B3 calcium oxide; DD-r2SCANH; calculated bandgap: 6.27 eV [measured: CaO (NaCl type, Fm-3m): band gap = 7.0 eV (approximate value)]
β-Co2As2O7 [C2/m], at 15 GPa; DFT-r2SCAN; magnetic moment per atom: 0.55 μB per atom
Cd3ZnS3Te [P3m1], -3% biaxial strain in the (0001) plane; Stillinger-Weber (force field) (remark: without LO-TO splitting); highest-frequency Γ mode without LO–TO splitting: 443 1/cm
neodymium osmium aluminum boride (NdOs$_{2}$Al$_{2}$B) [P4/mmm]; DFT-PBEsol; spin polarization near the Fermi level: 77.39 %
TaPd$_{2}$ intermetallic [Immm]; HISS; cell volume per atom: 15.5 Å^3/atom [measured: volume = 15.36 Å³/atom (diffraction)]
Sr2SH2 [I4/mmm]; DFT-HSE06; softest optical mode frequency at q = 0 (negative if unstable): 94.06 1/cm
titanium vanadium boride (Ti$_{2}$VB$_{6}$) [P6/mmm]; r2SCAN-L; formation energy from the elements: -0.93 eV atom⁻¹
In$_{3}$Al$_{2}$P$_{3}$As$_{2}$ [Imm2], +2% biaxial strain parallel to (001), zero out-of-plane strain; r2SCANh; calculated minimum direct band gap: 1.567 eV
Sn$_{3}$CdSSe$_{3}$ [R3m]; DFT-HSE06; formation energy from the elements: -0.43 eV atom⁻¹
wurtzite CdS [P63mc], -1.5% uniaxial strain along [1-100], other dimensions held; PBEsol0; calculated bandgap: 2.47 eV [measured: unstrained CdS (wurtzite, P63mc): band gap = 2.41 eV (direct)]
ZrHf$_{2}$S$_{2}$Se$_{4}$ [C2]; r2SCAN+rVV10; cell volume per atom: 24.5 Å^3/atom
antifluorite lithium oxide, under uniaxial strain of +2.4% in the [110] direction, other dimensions fixed; DFT-r2SCAN; calculated bandgap: 5.63 eV [measured: unstrained Li2O (Fm-3m): band gap = 8.0 eV (single crystal)]
GaAuO3 [Cmmm]; DFT (LDA); cell volume per atom: 11.2 Å^3/atom
Al3N2As [I-4m2]; DFT-PBEsol (remark: doubtful); bulk resistivity at room temperature: 131.6 μΩ-cm
BaSrCa2Au4Zn4 [C2/m]; DFT-PBEsol; cell volume per atom: 23.1 Å^3/atom
Ag$_{3}$Al$_{5}$ intermetallic [Cmm2]; WC; near-Fermi-level density of states (DOS, window half-width ≈ 0.2 eV): 0.365 states/eV per atom
Cd$_{2}$HgS$_{2}$Te [I$\bar{4}$m2]; DFT-r2SCAN; softest optical mode frequency at q = 0 (negative if unstable): 33.85 1/cm
stannite silver zinc tin sulfide, ε$_{biax}$ = +1% in the (001) plane; DFT-HSE06; softest optical mode frequency at q = 0 (negative if unstable): 50.24 1/cm
niobium tungsten oxide (Nb$_{3}$WO$_{8}$) [Pm$\bar{3}$m], +0.8% [111] uniaxial strain; r2SCAN-L; near-Fermi-level density of states (DOS, window half-width ≈ 0.4 eV): 1.159 states/eV per atom; elastic strain energy: 0.238 meV atom⁻¹; uniaxial normal stress (compression negative): 1.145 GPa
Nb5Co [P2/m]; DFT-r2SCAN; cell volume per atom: 16.6 Å^3/atom
chalcopyrite magnesium silicon phosphide [I$\bar{4}$2d]; HSE12; cell volume per atom: 20.6 Å^3/atom [measured: volume = 20.65 Å³/atom (diffraction)]
YCuTl5 [P4/mmm], on the lattice of YCuIn5; DFT-PBEsol; softest optical mode frequency at q = 0 (negative if unstable): 48.81 1/cm
cesium sodium palladium hydride (CsNaPdH$_{2}$) [I4mm]; DFT-PBEsol (remark: doubtful: two programs disagree under PBEsol); direction-averaged optical dielectric constant: 8.273; n$_{avg}$ (long-wavelength limit, mean over directions): 2.876
Sn2Ge5Si [P3m1], +3% uniaxial strain along [0001]; HISS; cell volume per atom: 25.5 Å^3/atom
LiTeO3F [C2/m]; rVV10; calculated bandgap: 1.85 eV
In$_{2}$Al$_{5}$As$_{4}$P$_{3}$ [R3m], ε$_{biax}$ = -0.5% in the (0001) plane; DFT-r2SCAN (remark: without LO-TO splitting); highest-frequency Γ mode without LO–TO splitting: 451 1/cm
barium gold zinc silicide (BaAuZn$_{2}$Si) [I4mm]; DFT (LDA); cell volume per atom: 20.0 Å^3/atom
LaYO2 [R-3m], at 3 GPa; DFT-r2SCAN; calculated bandgap: 0.00 eV
BaCuSn$_{3}$ intermetallic [I4mm]; MACE-MPA-0 (machine-learned potential); Hill-averaged shear modulus G$_{H}$: 16.55 GPa; VRH-averaged elastic modulus E: 44.47 GPa; c$_{11}$: 60.36 GPa; c$_{12}$: 40.93 GPa; c$_{13}$: 38.95 GPa; c$_{33}$: 69.19 GPa
CsSrH$_{2}$F [P4/mmm], under 1.5 GPa; DFT (LDA); cell volume per atom: 19.8 Å^3/atom
Ga$_{4}$Al$_{3}$P$_{3}$Sb$_{4}$ [R3m], sheared by +6.75% between the [0001] and [1$\bar{1}$00] axes; DFT-r2SCAN (remark: without LO-TO splitting); highest-frequency Γ mode without LO–TO splitting: 433 1/cm
Zr3C2 [P-3m1], +1.5% biaxial strain in the (11-20) plane, other dimensions held; DFT-HSE06; near-Fermi-level density of states (DOS, window half-width ≈ 0.2 eV): 0.422 states/eV per atom; elastic strain energy: 7.360 meV atom⁻¹; mean in-plane normal stress in the tension-positive convention: 4.856 GPa